Calculated properties

Ti2Al3 (R-3m) was studied in EAM (force field), where its atomic volume equals 17 Å^3/atom. Within rev-vdW-DF2, monoclinic SbB3N4 (Pm, #6) is found to have a formation energy of -0.5 eV atom⁻¹. Within PBEsol, Zr4HgGeC2 (P-6m2) is found to have a formation energy of -0.8 eV atom⁻¹. orthorhombic Nb2CuAl (Pmmm, #47) (+1% (001) biaxial strain) was studied in PET-MAD-S 1.6 (machine-learned potential), where its atomic volume equals 16 Å^3/atom. When CdTe (F-43m) is measured, the volume is 34.01 Å³/atom (diffraction). Within PET-OMat-S (machine-learned potential), hexagonal cadmium telluride is found to have an atomic volume of 36 Å^3/atom. Within vdW-DF-cx, tetragonal Mg2HgZnSe4 (P4mm, #99) (remark: doubtful: it relaxed to a cell whose proportions differ from the given one's by over 8%; without LO-TO splitting) is found to have a highest Γ-point phonon frequency of 239 cm-1. As measured, Mn3AlC (perovskite type, Pm-3m) has an ordered moment of 1.25 μB (for Mn). cubic Mn3AlC (Pm-3m, #221) (ferromagnetic (111) planes stacked antiferromagnetically) was studied in PBEsol, where its D(E) averaged from about 0.4 eV below to about 0.4 eV above E_F equals 0.897 states/eV per atom, its largest local magnetic moment (spin contribution) equals 1.362 Bohr magnetons and its total energy relative to the ferromagnetically initialized calculation equals 23.11 meV per Mn atom. Within PW91, BaFCl (P4/nmm) (-1.5% biaxial strain in the (100) plane) is found to have a hole effective mass (harmonic mean over directions) of 1.394 m₀. orthorhombic AuAg8In2Sb (Amm2, #38) (-0.8% (001) biaxial strain) was studied in PBE, where its distance from antimony to the furthest atom in its first coordination sphere equals 3.313 Å and its out-of-plane strain normal to (001) equals 1.014 %. orthorhombic AlGaPAs (Pmc2_1, #26) was studied in PBEsol, where its atomic volume equals 22 Å^3/atom. Within LDA, CdHgTe2 (P4/mmm) (-0.75% uniaxial strain along [001]) is found to have an atomic volume of 26 Å^3/atom. Within HSE06, monoclinic LuScTa2O8 (P2, #3) is found to have a calculated band gap of 5.7 eV. monoclinic GaAlAs2 (Cm, #8) was studied in MACE-MPA-0 (machine-learned potential), where its atomic volume equals 24 Å^3/atom. When unstrained AlSb (F-43m) is measured, the density is 4218 kg/m³, or 4.218 g/cm³ (298 K). When unstrained AlSb (zincblende, F-43m) is measured, a = 6.136 Å (298 K). Within PBEsol, AlSb (F-43m) (+2% biaxial strain in the (111) plane) is found to have a lattice parameter a of 6.229 Å, a ρ of 4.091 g/cm3, an average nearest-neighbor distance ⟨d_NN⟩ of 2.674 Å, a minimum first-shell coordination distance d_min of Sb of 2.674 Å, a distance from antimony to the furthest atom in its first coordination sphere of 2.705 Å and an out-of-plane strain normal to (111) of -1.101 %. monoclinic In2V2O3S3 (C2, #5) (ferromagnetic (010) planes stacked antiferromagnetically) was studied in HSE06, where its largest local magnetic moment (spin contribution) equals 1.413 Bohr magnetons. When unstrained MnRh (tetragonal CuAu (L1_0) type, P4/mmm) is measured, the ordered moment is 2.3 μB (for Mn, 77 K, neutron diffraction). MnRh (Pm-3m) (-1% biaxial strain in the (001) plane) was studied in PBEsol, where its D(E) averaged from about 0.2 eV below to about 0.2 eV above E_F equals 0.779 states/eV per atom, its spin polarisation in the vicinity of the Fermi level equals 75.60 %, its largest local magnetic moment (spin contribution) equals 3.365 Bohr magnetons, its total energy per atom referenced to zero strain equals 2.255 meV atom⁻¹ and its mean in-plane stress (negative in compression) equals -2.594 GPa.